Mn4Co2CuAuAl8 [Fmmm]
functional: PET-OMat-S (machine-learned potential)
mean atomic volume: 13.2 Å3/atom

α-quartz germania [P3₂21, #154]
functional: SevenNet-0 (machine-learned potential)
mean atomic volume: 14.3 Å3/atom
measured: volume = 13.54 Å³/atom (298 K, diffraction)

Bi3FeNi2S8 [R-3m]
functional: DFT-PBE
remark: doubtful
mean atomic volume: 21.7 Å3/atom

HfO₂ (hafnia) [P4₂/nmc, #137]
functional: MACE-MPA-0+D3(BJ) (machine-learned potential)
mean atomic volume: 11.0 Å3/atom
measured: HfO2 (P21/c): volume = 11.53 Å³/atom (diffraction)

SrSbSe3 [R-3]
functional: PET-OMat-S+D3(BJ) (machine-learned potential)
mean atomic volume: 31.4 Å3/atom

CrOCl (chromium(III) oxychloride) [Pmmn, #59]
functional: vdW-DF-C09
mean atomic volume: 15.4 Å3/atom

LaNiSi [I41md]
functional: DFT-r2SCAN
mean atomic volume: 20.4 Å3/atom

ordered Al₀.₇₅In₀.₂₅P₀.₂₅As₀.₇₅ [Pm, #6]
functional: DFT-PBEsol
mean atomic volume: 23.4 Å3/atom

TiO₂ (titanium dioxide) [P6₂22, #180]
functional: DFT-PBEsol
mean atomic volume: 19.6 Å3/atom
measured: TiO2 (P42/mnm): volume = 10.41 Å³/atom (diffraction)

hcp rhodium metal [P6₃/mmc, #194]
functional: DFT-PBEsol
mean atomic volume: 13.7 Å3/atom
measured: Rh (Fm-3m): volume = 13.75 Å³/atom (diffraction)

ordered Sc₀.₅Al₀.₅Zr₂N [P-6m2, #187]
functional: SevenNet-l3i5 (machine-learned potential)
mean atomic volume: 17.2 Å3/atom

TiVO4 [I-4m2]
functional: CHGNet 0.3.0 (machine-learned potential)
mean atomic volume: 11.7 Å3/atom